compound, space group, theory, volume [Å³/atom], experiment
AgP2, P21/c, MACE-MPA-0+D3(BJ) (machine-learned potential), 17.9, volume 18.76 Å³/atom (diffraction)
diamond cubic silicon, #227, rSCAN, 20.1, volume 20.02 Å³/atom (diffraction)